Compound; Symmetry; Functional; Remark; Volume [Å³ per atom]; observed
CsZn4As3; P4/mmm; HSE; -; 24; volume = 23.08 Å³/atom (200 K, diffraction)
GaSiSbN4; R3; TM; doubtful: the cell isn't fully relaxed; 17; -
Au6In5Bi; R32; GGA-PBEsol; -; 22; -
Y4O3; I4/mmm; MACE-MPA-0 (machine-learned potential); -; 16; -